DFT results

At the HSE06+D3(BJ) level, Ti$_{3}$S$_{2}$Se$_{4}$ (P-3m1, #164) shows an elastic constant C33 of 65.89 GPa, an elastic constant C44 of 25.32 GPa and a Poisson's ratio (Hill average) of 0.186.

According to DFT-PBEsol, BaRh$_{2}$P$_{2}$ (I4/mmm, #139) has an elastic constant C33 of 122.8 GPa, an elastic constant C44 of 39.75 GPa, a Poisson's ratio (Hill average) of 0.267, a longitudinal speed of sound in a polycrystal of 4.892 km/s, a transverse speed of sound in a polycrystal of 2.760 km/s and an elastic Debye temperature of 341.7 K. Measurements on BaRh2P2 (I4/mmm) find a Debye temperature of 268 K (polycrystal, calorimetric, T^3 term of the specific heat).

According to DFT (LDA), Rb$_{2}$ZnGeTe$_{4}$ (I-42m, #121) has an elastic constant C33 of 59.39 GPa, an elastic constant C44 of 10.03 GPa, a Poisson's ratio (Hill average) of 0.276, a longitudinal speed of sound in a polycrystal of 2.736 km/s, a transverse speed of sound in a polycrystal of 1.521 km/s and an elastic Debye temperature of 159.6 K.

At the DFT-PBEsol level, InAlPAs (P-4m2, #115) shows an elastic constant C33 of 98.18 GPa, an elastic constant C44 of 45.56 GPa, a Poisson's ratio (Hill average) of 0.285, a Vickers hardness (empirical estimate) of 5.281 GPa, a longitudinal speed of sound in a polycrystal of 5.219 km/s and a transverse speed of sound in a polycrystal of 2.861 km/s.

According to DFT-PBEsol, ZrNiSi (P4/nmm, #129) has an elastic constant C33 of 308.7 GPa, an elastic constant C44 of 97.24 GPa, a Drude plasma energy (mean over directions) of 3.118 eV, a Drude plasma energy (in the basal plane) of 3.406 eV, a Drude plasma energy (along c) of 2.445 eV and a resistivity times mean free path, ρλ (mean over directions) of 16.82 10⁻¹⁶ Ω m².

At the DFT-PBEsol level, ZrRhPt (P63/mmc) shows an elastic constant C33 of 380.9 GPa, an elastic constant C44 of 29.13 GPa, a Drude plasma energy (mean over directions) of 3.772 eV, a Drude plasma energy (in the basal plane) of 3.566 eV, a Drude plasma energy (along c) of 4.154 eV and a resistivity times mean free path, ρλ (mean over directions) of 14.49 10⁻¹⁶ Ω m².

According to DFT-PBEsol, Ti$_{4}$CdAg (P4/mmm, #123) has an elastic constant C33 of 162.1 GPa, an elastic constant C44 of 71.53 GPa, a Drude plasma energy (mean over directions) of 3.174 eV, a Drude plasma energy (in the basal plane) of 2.926 eV, a Drude plasma energy (along c) of 3.621 eV and a resistivity times mean free path, ρλ (mean over directions) of 17.69 10⁻¹⁶ Ω m².

At the DFT-HSE06 level, ZrGa$_{2}$Ge (P4/mmm, #123) shows an elastic constant C33 of 119.4 GPa, an elastic constant C44 of 42.53 GPa, a Poisson's ratio (Hill average) of 0.359, a longitudinal speed of sound in a polycrystal of 4.520 km/s, a transverse speed of sound in a polycrystal of 2.121 km/s and an elastic Debye temperature of 274.1 K.

At the DFT-PBEsol level, Pb$_{3}$S$_{2}$Se (I4/mmm, #139) shows an elastic constant C33 of 144.3 GPa, an elastic constant C44 of 18.48 GPa, a Poisson's ratio (Hill average) of 0.268, a longitudinal speed of sound in a polycrystal of 3.546 km/s, a transverse speed of sound in a polycrystal of 1.998 km/s and an elastic Debye temperature of 221.5 K.

According to DFT-PBEsol, ZrNi$_{6}$Al (P4/mmm, #123) has an elastic constant C33 of 262.3 GPa, an elastic constant C44 of 126.5 GPa, a Poisson's ratio (Hill average) of 0.305, a longitudinal speed of sound in a polycrystal of 6.172 km/s, a transverse speed of sound in a polycrystal of 3.271 km/s and an elastic Debye temperature of 478.9 K.

At the DFT-r2SCAN level, AlB2-type YB2 (P6/mmm) shows an elastic constant C33 of 356.1 GPa, an elastic constant C44 of 166.1 GPa, a Poisson's ratio (Hill average) of 0.143, a longitudinal speed of sound in a polycrystal of 8.640 km/s, a transverse speed of sound in a polycrystal of 5.578 km/s and an elastic Debye temperature of 792.9 K.

At the DFT-PBEsol level, Ti$_{2}$ZnAl$_{3}$ (P6$_{3}$/mmc, #194) shows an elastic constant C33 of 239.8 GPa, an elastic constant C44 of 82.94 GPa, a Poisson's ratio (Hill average) of 0.197, a longitudinal speed of sound in a polycrystal of 7.412 km/s, a transverse speed of sound in a polycrystal of 4.554 km/s and an elastic Debye temperature of 603.0 K.

According to optPBE-vdW, MgLaGa$_{2}$ (P4/mmm, #123) has an elastic constant C33 of 90.91 GPa, an elastic constant C44 of 37.59 GPa, a Poisson's ratio (Hill average) of 0.234, a longitudinal speed of sound in a polycrystal of 4.173 km/s, a transverse speed of sound in a polycrystal of 2.458 km/s and an elastic Debye temperature of 281.7 K.

According to DFT-PBEsol, RbCoSe$_{2}$ (I-4m2, #119) has an elastic constant C33 of 45.09 GPa, an elastic constant C44 of 23.91 GPa, a Poisson's ratio (Hill average) of 0.261, a longitudinal speed of sound in a polycrystal of 3.662 km/s, a transverse speed of sound in a polycrystal of 2.083 km/s and an elastic Debye temperature of 237.9 K.

According to DFT-PBEsol, Ir$_{2}$AuZn$_{3}$ (P4/mmm, #123) has an elastic constant C33 of 277.8 GPa, an elastic constant C44 of 93.86 GPa, a Drude plasma energy (mean over directions) of 5.527 eV, a Drude plasma energy (in the basal plane) of 5.897 eV, a Drude plasma energy (along c) of 4.698 eV and a resistivity times mean free path, ρλ (mean over directions) of 13.28 10⁻¹⁶ Ω m².

At the DFT-HSE06 level, Pt$_{5}$AlSi (P4/mmm, #123) shows an elastic constant C33 of 358.1 GPa, an elastic constant C44 of 98.60 GPa, a Poisson's ratio (Hill average) of 0.323, a longitudinal speed of sound in a polycrystal of 4.737 km/s, a transverse speed of sound in a polycrystal of 2.422 km/s and an elastic Debye temperature of 327.9 K.